Zr8C3O2 [C2/m] by r²SCAN -> volume 15.4 Å³/atom
BiAgS₂ [#152] by r²SCAN -> volume 23.3 Å³/atom [experiment: BiAgS2 (P-3m1): volume = 22.79 Å³/atom (diffraction)]
LaTe₃S [#11], treated as non-magnetic by r2SCAN+rVV10 -> volume 30.0 Å³/atom
Zn3Ga4P6 [C222] by HSE -> volume 19.7 Å³/atom